DFT results

r2SCAN gives Hg2Cd3MgS6 [#156] (+1.6% uniaxial strain along [11-20]) a calculated direct band gap of 0.758 eV.

HSE06 gives KLiNb2O6 [R3m] a calculated direct band gap of 3.994 eV.

LDA gives half-Heusler RhHfSb a calculated direct band gap of 1.831 eV.

evGW0@r2SCAN gives AlBiCu2OSe3 [#1] a calculated direct band gap of 1.199 eV.

optB88-vdW gives M'-TaYO4 [#13] (+1.5% shear strain between [010] and [100]) a calculated direct band gap of 4.494 eV. In experiments on unstrained TaYO4 (C2/c), the band gap is 5.0 eV (transmittance).

r2SCAN-L predicts that SnAlRe [#129] has a calculated direct band gap of 0.686 eV.

PBEsol+D3(BJ) gives In2AlSb3 [Imm2] (remark: doubtful: the gap is so narrow that the bands may be crossed or inverted) a calculated direct band gap of 0.123 eV.

GLLB-SC predicts that Al2Te5 [#36] (-1% biaxial strain in the (001) plane) has a calculated direct band gap of 2.090 eV.

evGW0@r2SCAN gives AgYOTe [#166] a calculated direct band gap of 1.041 eV.

PBEsol gives chalcopyrite ZnSiP2 [I-42d] (+0.8% uniaxial strain along [100]) a calculated direct band gap of 1.133 eV. As measured, unstrained ZnSiP2 (I-42d) has a smallest direct gap of 3.03 eV (80 K, thermoreflection).

HSE06 predicts that KHI2 [#140] has a calculated direct band gap of 4.698 eV, a m_h* (harmonic average over directions) of 0.793 m_e, a G_Hill of 4.79 GPa, a Young's modulus (Voigt–Reuss–Hill average) of 12.23 GPa, an elastic constant C11 of 18.33 GPa and an elastic constant C12 of 10.68 GPa.

mBEEF gives Zn2Cu2Ca3P4 [#164] a calculated direct band gap of 0.704 eV.

HSE06 gives K2SeI4 [#139] (+1.12% shear strain between [001] and [110]) a calculated direct band gap of 2.295 eV.

HSE06 predicts that GeSi4 [I-4m2] has a calculated direct band gap of 1.056 eV.

HSE06 predicts that SiGe [#51] has a calculated direct band gap of 1.193 eV.

HSE06 predicts that Ga2AlN3 [I-4m2] (-2.25% biaxial strain in the (110) plane) has a calculated direct band gap of 3.851 eV. Measurements on Ga2AlN3 (alloy, P63mc) find a band gap of 4.09 eV (film, photoluminescence peak).